* B3 HfN, +2% (110) biaxial strain, out-of-plane dimension fixed: PBEsol mean NN distance 2.136 Å, shortest N nearest-neighbour distance 2.136 Å, largest N–ligand distance in the first coordination shell 2.145 Å
* cubic Mg$_3$P$_2$ in Pn$\bar{3}$m, lattice fixed to that of Mg$_3$As$_2$: HSE06@PBE calculated band gap 1.69 eV; vs experimental value: unstrained Mg3P2 (Ia-3): band gap 1.6 eV (approximate value)
* Si2GeSn in P-6m2: PBEsol lattice parameter a 4.052 Å, length of lattice vector c 13.45 Å, theoretical density 4.299 g/cm³, mean NN distance 2.452 Å
* tetragonal Co$_2$Pd in I4/mmm: PBE c-axis unscreened plasma energy 5.315 eV, directionally averaged resistivity–mean free path product 7.292 10⁻¹⁶ Ω m², ab-plane ρ × λ 6.041 10⁻¹⁶ Ω m², ρ$_{0λ}$ along c 12.45 10⁻¹⁶ Ω m²
* MnFe4Ni11 in Cm, -1.2% biaxial strain in the (010) plane: PBE V/N 11.2 Å3/atom
* rhombohedral Co$_8$VY$_3$ in R3m: PBE total magnetic moment per atom 0.51 Bohr magnetons per atom
* trigonal AsClMg$_2$ in P3m1, +2.4% (0001) biaxial strain, out-of-plane dimension fixed: PBE+D3(BJ) min. optical phonon freq. at Γ (imag. as negative) 81.90 cm-1
* rhombohedral GaInO$_6$Sc$_2$ in R3, +2% (11$\bar{2}$0) biaxial strain, out-of-plane dimension fixed: MACE-MPA-0 (machine-learned potential) E(ε) − E(0) 10.28 meV atom⁻¹, avg. in-plane stress (+ = tension) 6.688 GPa
* tetragonal Hg$_2$SSe in P$\bar{4}$m2, ε$_{biax}$ = -3.6% in the (100) plane: SevenNet-l3i5 (machine-learned potential) E(ε) − E(0) 15.18 meV atom⁻¹, avg. in-plane stress (+ = tension) -2.308 GPa
* orthorhombic FLiO$_{15}$V$_6$ in Amm2: PBE+U formation energy -2.23 eV/atom
* cubic OYb in Fm$\bar{3}$m: PBE+SOC V/N 13.9 Å3/atom; vs experimental value: volume 14.35 Å³/atom (diffraction)
* monoclinic C$_2$Nb$_2$TaV in Cm, uniaxial strain ∥ [100]: +2.4%: PBE average DOS within approximately ±0.2 eV of the Fermi level 0.409 states/eV per atom, E(ε) − E(0) 3.386 meV atom⁻¹, tension-positive uniaxial stress 3.688 GPa